| Formula | Symmetry | experiment | Functional | Volume [Å³/atom] |
|---|---|---|---|---|
| potassium hydrogen fluoride | I4/mcm | volume = 13.68 Å³/atom (diffraction) | LDA | 12 |